Simulation summary

Pt1 V1 Zr2 (P4/mmm), neutral missing Pt atom, 32-site supercell
functional: r²SCAN+rVV10
density of states within about 0.4 eV of the Fermi level: 0.735 states/eV per atom
spin polarisation near the Fermi level: -39.21 %
net spin moment of the cell: 13.26 μB
largest spin moment on one atom: 2.011 μB

SrRu2O6 (P-31m), Cl substituting for O, 1 in 18
functional: r²SCAN+D3(BJ)
net spin moment of the cell: 5 μB
largest spin moment on one atom: 1.584 μB

Al2 Fe3 Si3 (P-1)
functional: HSE06
theoretical band gap: 1.07 eV
experiment: band gap = 0.18 eV (polycrystal, Arrhenius plot of resistivity)

Mg1 Ni1 O3(0001) surface (R-3), 4.5 Å thick
functional: GW (G0W0@r²SCAN)
theoretical smallest direct gap: 3.784 eV